Calculated properties

Formula	Symmetry	Case	Functional	Remark	Result	experimental value
PaYBa2O6	Fm-3m, No. 225	P = 5 GPa	GGA-PBEsol	-	V/N 16 Å^3/atom	-
SnGeO4	I-4m2, No. 119	-	GGA-PBE	-	bulk elastic modulus 154 GPa	-
wurtzite silicon carbide	-	(10-10)-plane biaxial strain: +2.4%	RPBE	without LO-TO splitting	maximum zone-center phonon frequency (no LO-TO splitting) 760 cm⁻¹	unstrained SiC (3C (zinc blende), F-43m): highest zone-centre phonon 797.5 cm⁻¹ (292 K, FTIR reflectance)
TiTa5C6	C2/m, No. 12	(001)-plane biaxial strain: +1.5%	PET-MAD-S 1.6 (machine-learned potential)	-	strain energy 5.960 meV per atom; average of the two in-plane principal stresses (tension taken as positive) 5.819 GPa	-
Hf2SnBaO6	P4/mmm, No. 123	-	HSE06@PBE	-	calculated minimum vertical band gap 4.298 eV	-
PdSe	P63/mmc	+2% uniaxial strain along [0001]	PET-OMAD-S (machine-learned potential)	-	strain energy 2.010 meV per atom; uniaxial stress σ (positive in tension) 1.827 GPa	-
Cd2SSe	Cm, No. 8	-	GGA-PBEsol	doubtful: it includes the strain energy of another functional's geometry	total energy with respect to the Cm configuration with 44% unlike-atom pairs 1.270 meV per atom	-
Ni3IrSi8	Cmmm, No. 65	-	r²SCAN	doubtful: it includes the strain energy of another functional's geometry	formation energy -0.4 eV per atom	-
TaSbO5	I4mm, No. 107	P = 10 GPa	GGA-PBE	-	lattice parameter a 5.282 Å; lattice parameter c 8.697 Å; theoretical density 5.237 g cm⁻³; mean nearest-neighbour distance 1.865 Å; distance from tantalum to the closest atom in its first coordination shell 1.815 Å; maximum first-shell Ta–neighbour separation r_max 1.908 Å	-
EuSrSe2	P4/mmm	-	SevenNet-0 (machine-learned potential)	-	formation energy -2.1 eV per atom	-
HfAl2CaO6	P4/mmm, No. 123	P = 6 GPa	GGA-PBE	-	V/N 10 Å^3/atom	-
La2MgS4	Fd-3m, No. 227	P = 4.5 GPa	GGA-PBEsol	-	static k value 14	-
CrReO4	Immm, No. 71	+2.25% strain applied along the [001] axis	GGA-PBE	-	net magnetic moment μ 0.0 μ_B/atom	-
InLi	R-3m, No. 166	-	PBEsol+SOC	-	formation energy -0.2 eV per atom	-
rutile NiF2	P42/mnm	+1.6% biaxial strain in the (001) plane	MACE-MPA-0 (machine-learned potential)	-	lowest zone-center optical phonon frequency (negative if imaginary) 72.01 cm⁻¹	-
ZnCd4MgS6	P3m1, No. 156	-	GGA-PBEsol	-	electron band mass 0.15 m₀	-